[HSE06 hybrid DFT] spinel Sn3N4 in Fd-3m: calculated direct gap Eg^dir = 1.77 eV; vs lab value: band gap = 1.6 eV (powder, soft X-ray absorption and emission spectroscopy)
[PBE+D3] strontium tin selenide Sr2SnSe5 in P21212: formation energy from the elements = -1.2 eV atom⁻¹
[r²SCAN0] BaHgSe2 in Pmc21: mean atomic volume = 32 Å³/atom; vs lab value: volume = 30.76 Å³/atom (153 K, diffraction)
[BLYP] Cs2AgSbCl6 double perovskite in Fm-3m: formation energy from the elements = -1.3 eV atom⁻¹
[BEEF-vdW] orthorhombic silicon disulfide in Ibam: calculated VBM–CBM gap = 3.0 eV
[B3LYP] B1 potassium bromide, on the r2SCAN+rVV10 structure: calculated VBM–CBM gap = 6.0 eV; vs lab value: band gap = 7.4 eV
[r²SCAN+rVV10] CsCl-type zirconium cobalt: E_coh = 5.80 eV atom⁻¹
[G₀W₀@r²SCAN, plus r²SCAN's shift by spin-orbit coupling] RbPb2Cl5 in P21/c, on the r2SCAN+rVV10 structure: calculated direct gap Eg^dir = 5.11 eV; vs lab value: band gap = 4.83 eV (monoclinic)
[PET-OMat, Reuss's bound at 300 K, on a structure that the potential relaxed and DFT didn't] chalcopyrite CuAlS2 in I-42d: bulk modulus K = 80 GPa; vs lab value: bulk modulus = 94 GPa (chalcopyrite)
[BEEF-vdW] orthorhombic calcium zirconate in Pnma: C33 = 247 GPa, C44 = 80.9 GPa, C66 = 88.2 GPa
[HSE06 hybrid DFT] strontium tin selenide SrSn2Se4 in Fdd2 (remark: it relaxed far from the starting structure): formation energy from the elements = -0.9 eV atom⁻¹
[PBE+D3] chalcostibite copper antimony disulfide (remark: without LO-TO splitting): highest phonon wavenumber at q = 0 (without LO–TO splitting) = 347 cm-1; vs lab value: CuSbS2 (orthorhombic chalcostibite, Pnma): highest zone-centre phonon = 332 cm⁻¹ (film, Raman spectroscopy)
[HSE06 hybrid DFT] rock-salt vanadium monoxide in Fm-3m: calculated direct gap Eg^dir = 3.59 eV
[HSE06 hybrid DFT] orthorhombic perovskite terbium orthoferrite, on the r2SCAN structure (remark: on the structure from r²SCAN, of the electrons alone, at long wavelengths): n = 2.24, n_max − n_min = 0.0478
[r²SCAN0] sylvanite AgAuTe4: unit-cell parameter a = 9.000 angstrom, lattice constant b = 4.696 angstrom, lattice parameter c = 10.133 angstrom, beta = 123.74 degrees; vs lab value: b = 4.478 Å (X-ray structure refinement, on the paper's own axes)
[r²SCAN+rVV10] A15 triniobium tin: unit-cell parameter a = 5.289 angstrom; vs lab value: a = 5.289 Å (A15, stoichiometric composition)
[HSE06 hybrid DFT] AgAsSe2 in R-3m, on the r2SCAN structure: calculated VBM–CBM gap = 0.4 eV; vs lab value: AgAsSe2 (rocksalt (B1), Fm-3m): band gap = 0.9 eV
[PBE0] I5LaO16V in P21/c: net magnetization = 0.0 μ_B/atom
[HSEsol] lutetium cobalt boride LuCo3B2 in P6/mmm: unit-cell parameter a = 4.961 angstrom, lattice parameter c = 2.889 angstrom; vs lab value: a = 4.959, c = 3.035 Å (298 K)
[r²SCANh] pyrochlore Y2Ti2O7 in Fd-3m: modulus of elasticity in shear (isotropic) = 115 GPa, polycrystalline elastic modulus E = 291 GPa, isotropic Poisson's ratio = 0.269, C11 = 374 GPa, C12 = 128 GPa, C13 = 128 GPa; vs lab value: C11 = 329.5 GPa (single crystal, resonant ultrasound spectroscopy)
[rVV10] A15 GeV3 in Pm-3n: formation energy from the elements = -0.3 eV atom⁻¹; vs lab value: formation enthalpy = -141.2 kJ/mol (cubic, 298 K)
[r2SCAN meta-GGA] rock-salt LiBr in Fm-3m, on the r2SCAN+rVV10 structure (remark: of the electrons alone, at long wavelengths): n = 1.80, n_max − n_min = 0.000; vs lab value: refractive index = 1.784 (at 589.3 nm)
[B3LYP] rock-salt lanthanum phosphide in Fm-3m: mean atomic volume = 29 Å³/atom; vs lab value: volume = 27.34 Å³/atom (diffraction)
[r²SCAN0] wurtzite-stannite copper cadmium germanium sulfide in Pmn21: calculated direct gap Eg^dir = 2.71 eV; vs lab value: band gap = 2.04 eV (powder, external quantum efficiency edge)
[optB88-vdW] TbN (terbium nitride) in Fm-3m: bulk modulus K = 167 GPa; vs lab value: bulk modulus = 176 GPa (high-pressure X-ray powder diffraction to 43 GPa)
[RPBE] LiF in Fm-3m: highest zone-center phonon frequency with LO-TO splitting = 596 cm-1, long-wavelength LO phonon frequency ωLO = 596 cm-1; vs lab value: zone-centre LO phonon = 659 cm⁻¹ (NaCl type)
[HSE06 hybrid DFT] GaGd4S9Sb in Aea2, on the r2SCAN structure: calculated VBM–CBM gap = 3.1 eV; vs lab value: band gap = 2.41 eV (orthorhombic)
[B3LYP] sursassite Al3H3Mn2O14Si3: calculated direct gap Eg^dir = 5.42 eV
[DFT (PBE)] spinel LiO4Ti2 in Fd-3m: net magnetization = 0.0 μ_B/atom
[DFT (PBE)] chalcopyrite copper gallium telluride: formation energy from the elements = -0.3 eV atom⁻¹; vs lab value: formation enthalpy = -168.2 kJ/mol
[r²SCAN+rVV10] hcp titanium: unit-cell parameter a = 2.928 angstrom, lattice parameter c = 4.625 angstrom; vs lab value: a = 2.95, c = 4.72 Å (α, hcp, phase stable below 880 C)
[r²SCAN0] chalcopyrite cadmium silicon arsenide: calculated VBM–CBM gap = 2.4 eV; vs lab value: band gap = 1.52 eV (chalcopyrite, 300 K, direct, undoped)